We ran LDA on the (100) face of MoWNb (Fmm2) (slab thickness = 8.0 Å) and found that its work function is 3.70 eV.
We ran HSE06@PBE on the (010) face of GeSi2 (Imm2) (d_slab = 17.7 Å, hydrogen termination) and found that its calculated direct gap Eg,dir is 1.447 eV.
When Hg5CdSe5S (Pm) is calculated with SevenNet-0+D3(BJ) (machine-learned potential), the polycrystalline shear modulus in the Voigt-Reuss-Hill approximation is 7.64 GPa, the aggregate Young's modulus Y (VRH) is 21.57 GPa, the highest Γ-point phonon frequency of the simulation cell is 248.1 cm⁻¹ and the CdHg5S6–CdHg5Se6 mixing energy (Pm endmembers as reference) is -0.504 meV/atom.
When an ultrathin sheet of YKF2I2 (R3m) (2-layer stack) is calculated with PBE+D3(BJ), the avg. NN distance rNN is 2.637 Å, the distance between the outermost atomic planes is 18.89 Å and the average spacing between neighboring layers is 10.86 Å.
As measured, WO3 (P21/c) has a band gap of 2.68 eV (bulk). We ran GGA-PBE on WO3 (P-421m) and found that its calculated largest energy gap near the Fermi level is 1.182 eV and its calculated occupied-unoccupied gap is 1.182 eV.
In the lab, ZrOS (P213) shows a = 5.696 Å (diffraction) and a density of 4.87 g/cm³ (cubic). We ran GGA-PBE on cubic zirconium oxide sulfide and found that its cell parameter a is 5.743 Å, its ρ is 4.883 g cm⁻³, its avg. NN distance rNN is 2.260 Å and its minimum interatomic distance is 2.096 Å.
When the (0001) face of GaRu3 (P63/mmc) (slab thickness = 6.5 Å) is calculated with RPBE, the work function is 4.59 eV.
We ran PET-OMAD-S (machine-learned potential) on Sn4S6TeSe (R3m) and found that its polycrystalline shear modulus in the Voigt-Reuss-Hill approximation is 24.48 GPa, its aggregate Young's modulus Y (VRH) is 60.07 GPa, its highest Γ-point phonon frequency of the simulation cell is 295.8 cm⁻¹ and its Sn2S3Se–Sn2S3Te mixing energy (R-3m endmembers as reference) is 1.760 meV/atom.
We ran HSEsol on the (110) surface of CdSiBi2 (I-42d) (9.2 Å film) and found that its conduction band minimum below the vacuum level is 4.12 eV.
When the (0001) face of TlMo3Te3 (P63/m) (slab thickness = 6.8 Å) is calculated with GGA-PBEsol, the avg. NN distance rNN is 2.762 Å, the film thickness measured between the outermost atomic centers is 4.741 Å and the minimum interatomic distance is 2.433 Å.
When Al3In2As5 (Imm2) is calculated with GGA-PBEsol, the average volume per atom is 24.8 Å3/atom.
When the (11-20) face of Al3GaAs4 (R3m) (slab thickness = 10.0 Å) is calculated with PBE+D3, the valence band maximum below the vacuum level is 5.09 eV.
When Ga3InHg2Se8 (C2) is calculated with LDA (remark: doubtful: it includes the strain energy of another functional's geometry), the E_form is -0.46 eV atom⁻¹.
When a sheet of BN (P-6m2) (4 layers) is calculated with rev-vdW-DF2, the avg. NN distance rNN is 1.450 Å, the distance between the outermost atomic planes is 9.845 Å and the average spacing between neighboring layers is 3.281 Å.
When a slab cut parallel to the (100) plane of manganese aluminum germanide (MnAlGe) (thickness ~8 Å, Fe replacing the outermost Mn atoms) is calculated with r²SCAN, the net magnetic moment μ is 0.79 μB per atom.
When the (100) face of SiGe (Pmma) (d_slab = 3.9 Å, hydrogen termination) is calculated with HSEsol, the conduction band minimum below the vacuum level is 2.61 eV.